Calculated properties

- tetragonal LiZnPS4 (lithium zinc thiophosphate) [#82]: PBEsol static dielectric constant 8
- rhombohedral Sc2SnTe4 [#166], cell parameters taken from GeSc2Te4: rVV10 elastic tensor component C33 72.51 GPa, elastic tensor component C44 22.95 GPa, Poisson's ratio (Voigt–Reuss–Hill average) 0.290
- orthorhombic NbY3O7 [#65]: PBE calculated smallest valence-to-conduction band gap at the same k-point 2.787 eV
- monoclinic AlGa3In2P6 [#8]: PET-OMat-S (machine-learned potential) VRH shear modulus G 41.12 GPa, polycrystalline Young's modulus (Hill) 102.9 GPa, Poisson's ratio (Voigt–Reuss–Hill average) 0.251, empirical-model Hv 6.208 GPa, vL (polycrystal) 5.572 km s⁻¹, transverse acoustic velocity vT in polycrystalline form 3.212 km s⁻¹
- cubic In2MoRbF6 [#225]: MACE-MPA-0 (machine-learned potential) lowest zone-center optical phonon frequency (negative if imaginary) -108.5 1/cm
- CsCl-type ZnEr, -1% uniaxial deformation along [110]: PBEsol volume 21 Å³/atom
- monoclinic zirconium(IV) oxide, +1.5% uniaxial deformation along [010]: HSE06@PBE calculated smallest valence-to-conduction band gap at the same k-point 5.677 eV; vs observed: unstrained ZrO2 (monoclinic, P21/c): smallest direct gap 5.3 eV (electron energy loss spectroscopy)
- tetragonal Al3Rh [#123]: PET-OMat-S (machine-learned potential) volume 15 Å³/atom
- trigonal Hg3Se2Te [#164]: r2SCAN volume 25 Å³/atom
- tetragonal NiKPS4 [#136], biaxially strained by +3% in the (001) plane, cell otherwise fixed: TPSS electron effective mass 1.37 m0
- cubic AgFe3 [#221]: LDA volume 12 Å³/atom
- tetragonal CeSm [#123]: PBEsol DOS within ~0.2 eV of EF 5.110 states/eV per atom, mean magnitude of the group velocity on the Fermi surface 1.156 10⁵ m/s, spin polarization P close to the Fermi level 49.44 %, maximum atom-resolved spin moment 5.489 μB